First-principles data

At the mBEEF level, the (100) surface of LaPtPdGa2 (P4/nmm) (8.6 Å film) shows an E_vac − E_F of 4.0 eV. According to r2SCAN meta-GGA, a (10-11)-oriented surface of hexagonal Ta2N (P-31m, #162) (13.4 Å film) has a density of states N(E) averaged over approximately E_F ± 0.2 eV of 0.483 states/eV per atom. According to HSE06+D3, Mo3S3SeTe2 (Cm) has a m_e* of 0.69 m_0. At the r2SCAN meta-GGA level, trigonal La10Ge3As3 (P31m, #157) shows a density of states N(E) averaged over approximately E_F ± 0.4 eV of 0.916 states/eV per atom. According to DFT-LDA, tetragonal Ga3In5Te8 (I4/mmm, #139) has a density of states N(E) averaged over approximately E_F ± 0.4 eV of 0.416 states/eV per atom. According to r2SCAN meta-GGA, a (10-10)-oriented surface of hexagonal Al3PtY3Ge2 (P-62m, #189) (18.0 Å film) has an avg. NN distance r_NN of 2.741 Å, a slab thickness between the outermost nuclei of 16.93 Å and a closest atom–atom distance of 2.587 Å. According to DFT (PBEsol), Mg incorporated on the Al sublattice (Mg_{Al}) in D0c AlPt3 (25% Mg) has a density of states N(E) averaged over approximately E_F ± 0.4 eV of 0.623 states/eV per atom. At the DFT (PBEsol) level, Ba2TaS2Se2 (I4/mmm) shows a calculated E_g of 0.0 eV. According to MVS, tetragonal Mo2Ta (I4/mmm, #139) has a density of states N(E) averaged over approximately E_F ± 0.4 eV of 0.444 states/eV per atom. According to r2SCAN meta-GGA, monoclinic In2AgBa2 (C2/m, #12) has a density of states N(E) averaged over approximately E_F ± 0.2 eV of 0.574 states/eV per atom. At the r2SCAN+D3(BJ) level, a freestanding sheet of hexagonal Co2AsTe2 (P63/mmc, #194) (1 layer) shows an E_vac − E_F of 4.7 eV. According to optPBE-vdW, rock-salt VN (Fm-3m, #225) has a density of states N(E) averaged over approximately E_F ± 0.4 eV of 0.929 states/eV per atom, an arithmetic mean of the Voigt and Reuss shear moduli of 160.2 GPa, a VRH-averaged elastic modulus E of 410.1 GPa, an elastic tensor component C11 of 614.8 GPa, an elastic tensor component C12 of 158.2 GPa and an elastic tensor component C44 of 126.0 GPa. Experiment gives VN (Fm-3m) a shear modulus of 159 GPa (isotropic average) and a Young's modulus of 357 GPa (NaCl type). Experiment gives VN (Fm-3m) a C11 of 533 GPa (film, line-focus acoustic microscopy) and a C12 of 135 GPa (film, line-focus acoustic microscopy). Experiment gives VN (cubic, Fm-3m) a C44 of 132 GPa (epitaxial single-crystal film on MgO(001), 2.6 um thick, SAW velocity directional variation). At the HISS level, YSc5AlN7 (Cm) shows a calculated maximum gap around the Fermi energy of 1.753 eV and a calculated energy gap between occupied and unoccupied states of 1.753 eV. At the r2SCAN meta-GGA level, La2ScRh4Si3 (C222) shows a lattice constant a of 5.879 Å, a unit-cell parameter b of 5.880 Å and a unit-cell parameter c of 10.60 Å. At the MVS level, tetragonal Zr8C4O (P-4m2, #115) shows a density of states N(E) averaged over approximately E_F ± 0.4 eV of 0.449 states/eV per atom. According to r2SCAN meta-GGA, Au substituting for Si (6-fold site) in BaSi4O9 (P-6c2) (1 in 8) has a substitution energy of 10.3 eV. According to DFT (PBEsol), a (110)-oriented surface of tetragonal Ni2PtFe3 (P4/mmm, #123) (5.5 Å film) (remark: doubtful) has a spin polarization near E_F of -53.80 %. At the r2SCAN meta-GGA level, rhombohedral GaCuPdBa (R3m, #160) shows a heat of formation of -0.5 eV per atom. At the DFT (PBEsol) level, double perovskite TiNd2MgO6 shows a heat of formation of -3.3 eV per atom. According to HSE06 hybrid DFT, Ag incorporated on the Cu sublattice (Ag_{Cu}) (next to 8 Cu) in β1-AlCu3 (Fm-3m, #225) (1 in 24) has a density of states N(E) averaged over approximately E_F ± 0.4 eV of 0.228 states/eV per atom. According to DFT (PBEsol), a neutral Sc vacancy (site 1 of 3) in Y2Sc3InN6 (Pmm2) (24-atom cell, from the pure elements) (remark: doubtful) has an energy of formation of 9.6 eV. At the DFT (PBEsol) level, monoclinic NiCr3NbTa (P2/m, #10) shows a lattice constant a of 4.940 Å, a unit-cell parameter b of 4.703 Å, a unit-cell parameter c of 6.818 Å, a crystal density of 10.27 g/cm3, an avg. NN distance r_NN of 2.503 Å and an average distance d_avg from Ni to the 6 nearest atoms of 2.470 Å. At the r2SCAN meta-GGA level, the (110) surface of Ti4MoBi (C2/m) (12.9 Å film) shows a density of states N(E) averaged over approximately E_F ± 0.2 eV of 0.802 states/eV per atom. At the r2SCAN meta-GGA level, monoclinic Al3CuPt4 (C2/m, #12) shows a lattice constant a of 5.634 Å, a unit-cell parameter b of 5.632 Å and a unit-cell parameter c of 7.620 Å.